| Compound | Space group | Case | Theory | Volume [Å³/atom] | measured |
|---|---|---|---|---|---|
| NbVAu₂ | P4/mmm | -1.5% equibiaxial strain in (110) | PBEsol | 16 | - |
| RbKCaSnO₄ | P2/m | -3% equibiaxial strain in (001) | PBEsol+D3 | 14 | - |
| MgCd₂PbSSe₃ | Pm | - | optB88-vdW | 29 | - |
| Li₂BiSbSe₄ | P2/m | - | rev-vdW-DF2 | 24 | - |
| Mg₃Y₃PtSi₂ | P6̄2m | - | PBEsol | 21 | - |
| TaNb₂W₃ | P4/mmm | - | SCAN | 17 | - |
| Nb3WO8 | Pm-3m | +0.8% uniaxial strain along [111] | vdW-DF-cx | 10 | - |
| Bi2Se2IBr | Pm | - | rVV10 | 34 | - |
| BaPtSbGe₂ | Fmm2 | - | HSE06 | 23 | - |
| Rh2CdCu3 | Cmmm | - | r²SCAN+D3(BJ) | 13 | - |
| MgZn₂SeTe₂ | I4̄m2 | - | HSE06 | 28 | - |
| GaAlPAs | R3m | under uniaxial strain of -2% in the [0001] direction | rSCAN | 21 | - |
| ZrGe₂ | P6₂22 | - | r²SCAN-L | 18 | ZrGe2 (Cmcm): volume = 17.78 Å³/atom (diffraction) |
| rutile HfO₂ | P4₂/mnm | - | HSE06 | 13 | HfO2 (P21/c): volume = 11.53 Å³/atom (diffraction) |
| Ag₂InGaO₄ | P6̄m2 | - | PET-MAD-S 1.6 (machine-learned potential) | 13 | - |
| BaCaAg4S4 | C2/m | - | HSE06 | 23 | - |
| LaCuIn | P6₃/mmc | - | vdW-DF-C09 | 23 | - |
| Ta₂O₅ | Pbam | - | LDA | 17 | Ta2O5 (Pmmm): volume = 12.73 Å³/atom (diffraction) |
| NaAgPo | P4/nmm | - | PBEsol+D3(BJ)-ATM+SOC | 25 | - |
| MgPdCuGe | F4̄3m | - | SCAN | 14 | - |
| LaAgIn₅ | P4/mmm | - | PBEsol | 25 | - |
| Hf2Pt3Al | R-3m | - | r2SCAN | 17 | - |
| Mo₁₀AlSn | C2/m | - | r²SCAN+D3(BJ)-ATM | 16 | - |
| MoNiCu | I4mm | - | HISS | 12 | - |